C<sub>14</sub>H<sub>14</sub>N<sub>4</sub>O<sub>4</sub> (space group P-1, #2), +4.5% biaxial strain in the (100) plane by HSE06+D3 -> maximum distance from N to its first-shell neighbors 1.415 Å
SnSe2 (space group C2/c) by r²SCAN0 -> theoretical smallest direct gap 1.707 eV [lab value: SnSe2 (CdI2 type (C6), P-3m1): smallest direct gap 1.62 eV (direct transition, optical absorption)]
YBrClI (space group P-1, #2), +1% uniaxial strain along [010] by r²SCAN+D3(BJ) -> orientationally averaged effective hole mass (harmonic average) 3.564 m_e, E<sub>strained</sub> − E<sub>unstrained</sub> 0.484 meV/atom, stress along the uniaxial loading direction (positive for tension) 0.509 GPa
spinel ZnGa2O4 (space group Fd-3m) by hybrid DFT (HSE06) -> theoretical smallest direct gap 4.529 eV, optical transition energy (median) 11.59 eV
MoWNbTa (space group F-43m, #216), +2.25% uniaxial strain along [001], other dimensions held by DFT (r2SCAN) -> mean nearest-neighbor separation 2.812 Å, shortest Ta–X distance (X in the first shell) 2.812 Å, maximum distance from Ta to its first-shell neighbors 2.812 Å
TaGaSrS<sub>5</sub> (space group C2/c, #15) by MACE-MPA-0 (machine-learned potential) -> frequency of the lowest Γ-point optical mode (negative values denote imaginary frequencies) -46.08 cm-1
AlCu<sub>4</sub> (space group P2<sub>1</sub>3, #198), -2% biaxial strain in the (110) plane by DFT (r2SCAN) -> theoretical density 7.811 g cm⁻³, mean nearest-neighbor separation 2.420 Å, shortest Al–X distance (X in the first shell) 2.329 Å, maximum distance from Al to its first-shell neighbors 2.712 Å, ε<sub>⊥</sub> (normal to the (110) plane) 1.965 %
Al<sub>5</sub>Ni<sub>2</sub>Co<sub>2</sub>Ir (space group R3m, #160) by hybrid DFT (HSE06) -> theoretical E<sub>g</sub> 0.00 eV
ilmenite-type magnesium metagermanate, -1.5% uniaxial strain along [1-100], other dimensions held by optPBE-vdW -> CBM effective mass 0.35 m_e
AgAlSiTe4 (space group I-4), +0.8% uniaxial strain along [001] by B1WC -> theoretical E<sub>g</sub> 1.85 eV
Bi<sub>2</sub>CaSiO<sub>6</sub> (space group R3, #146) by DFT-PBEsol (remark: doubtful) -> CBM effective mass 0.79 m_e
V<sub>3</sub>Hf (space group P4/nmm, #129) by DFT-PBEsol -> a 3.030 Å, lattice parameter c 13.09 Å, theoretical density 9.158 g cm⁻³, mean nearest-neighbor separation 2.624 Å
Si3C2Ge (space group C222), at 6 GPa by DFT-PBEsol -> atomic volume 12.8 A^3/atom
SnHf<sub>2</sub>S<sub>5</sub>Se (space group P3m1, #156) by HSE06+D3 -> theoretical E<sub>g</sub> 1.28 eV
Mg<sub>4</sub>S<sub>2</sub>SeTe (space group P3m1, #156) by PET-MAD-S 1.6 (machine-learned potential) -> Hill shear modulus 18.11 GPa, Young's modulus (Voigt–Reuss–Hill average) 48.26 GPa, elastic stiffness coefficient c<sub>11</sub> 74.34 GPa, elastic stiffness coefficient c<sub>12</sub> 37.34 GPa, elastic stiffness coefficient c<sub>13</sub> 33.72 GPa, elastic stiffness coefficient c<sub>33</sub> 74.48 GPa
AlCu<sub>2</sub>Co<sub>2</sub>Rh (space group Imm2, #44) by PET-OMat-S (machine-learned potential) -> formation enthalpy -0.02 eV atom⁻¹
AlRuBi<sub>2</sub>O<sub>6</sub> (space group R-3, #148), +1.5% biaxial strain in the (0001) plane, other dimensions held by DFT-PBEsol -> D(E) averaged from about 0.2 eV below to about 0.2 eV above E<sub>F</sub> 0.454 states/eV per atom, spin polarisation near the Fermi level -89.26 %, maximum spin magnetic moment on a single atom 0.731 μB, E<sub>strained</sub> − E<sub>unstrained</sub> 6.784 meV/atom, ⟨σ<sub>∥</sub>⟩ (tension positive) 6.526 GPa
Al<sub>2</sub>MnGe (space group Cmcm, #63), spins alternating (001) planes by DFT (LDA) -> D(E) averaged from about 0.4 eV below to about 0.4 eV above E<sub>F</sub> 0.582 states/eV per atom, maximum spin magnetic moment on a single atom 0.000 μB, total energy relative to the ferromagnetically initialized calculation -1.54 meV per Mn atom
Ga<sub>2</sub>Co<sub>4</sub>TaMg (space group P4/mmm, #123), +1.5% uniaxial strain along [110] by DFT (r2SCAN) -> theoretical E<sub>g</sub> 0.00 eV
Ni<sub>3</sub>Pt<sub>4</sub>RuSi<sub>4</sub> (space group Pm, #6) by DFT (r2SCAN) -> theoretical density 12.56 g cm⁻³, mean nearest-neighbor separation 2.334 Å, a 5.837 Å, cell length b 3.725 Å, lattice parameter c 7.118 Å, β (conventional cell) 91.52 deg
InCs<sub>2</sub>Br<sub>4</sub>Cl (space group I4mm, #107) by PET-OMat-S (machine-learned potential) -> formation enthalpy -1.57 eV atom⁻¹
MnF<sub>6</sub> (space group R-3, #148) by r²SCAN+D3(BJ) (remark: doubtful: the gap is so narrow that the bands may be crossed or inverted) -> theoretical E<sub>g</sub> 0.06 eV
AlPt (space group R-3m, #166) by SevenNet-l3i5 (machine-learned potential) (remark: doubtful: it includes the strain energy of another functional's geometry) -> formation enthalpy -0.82 eV atom⁻¹ [lab value: AlPt (P213): formation enthalpy -47.95 kcal/mol (298 K)]
GaHg<sub>5</sub>Mn<sub>2</sub> (space group Pbam, #55) by MS0 (remark: not the ground state; doubtful: the cells may differ in a second way, such as a distortion that only some of them made, so their differences needn't come from the stated change) -> D(E) averaged from about 0.4 eV below to about 0.4 eV above E<sub>F</sub> 0.457 states/eV per atom, maximum spin magnetic moment on a single atom 3.903 μB
NaAgH2S2 (space group Pm) by SCAN (remark: doubtful: it includes the strain energy of another functional's geometry) -> formation enthalpy -0.47 eV atom⁻¹
MoCrTa<sub>4</sub> (space group Amm2, #38) by MACE-MPA-0 (machine-learned potential) -> incompressibility 246 GPa
diiron silicide (Fe<sub>2</sub>Si) (space group P-3m1, #164), +1.6% uniaxial strain along [0001], other dimensions held by OFR2 -> theoretical E<sub>g</sub> 0.00 eV
B2PAs (space group I-42d), +1.6% uniaxial strain along [001] by DFT-PBEsol -> theoretical E<sub>g</sub> 1.01 eV
MnCu2TeO6 (space group R3) by hybrid DFT (HSE06) -> theoretical E<sub>g</sub> 0.00 eV
Al<sub>5</sub>Ni<sub>6</sub>Ge (space group Cmmm, #65) by DFT (r2SCAN) -> atomic volume 11.8 A^3/atom
cadmium ferrite (CdFe<sub>2</sub>O<sub>4</sub>) (space group Imma, #74) by hybrid DFT (HSE06) -> theoretical smallest direct gap 2.592 eV, Hill shear modulus 66.14 GPa, Young's modulus (Voigt–Reuss–Hill average) 176.5 GPa, maximum spin magnetic moment on a single atom 4.123 μB, Poisson's ratio from the Hill-averaged bulk and shear moduli 0.334, polycrystalline P-wave velocity 6.727 km/s [lab value: CdFe2O4 (alloy, Fd-3m): smallest direct gap 2.1 eV (film, 130 nm, optical absorption)]
Co<sub>10</sub>RhIr<sub>5</sub> (space group C222, #21) by optPBE-vdW -> D(E) averaged from about 0.4 eV below to about 0.4 eV above E<sub>F</sub> 1.492 states/eV per atom, spin polarisation near the Fermi level -6.89 %, maximum spin magnetic moment on a single atom 1.235 μB